Calculated properties

Formula & Space group & Functional & Formation enthalpy [eV per atom] & expt. \\
\hline
orthorhombic CaBe₂N₂ & Pnma & PBE & -0.94 & - \\
orthorhombic bismuth thioiodide & Pnma & r2SCAN & -0.47 & formation enthalpy = -120 kJ/mol (at 298 K, by electromotive force measurements) \\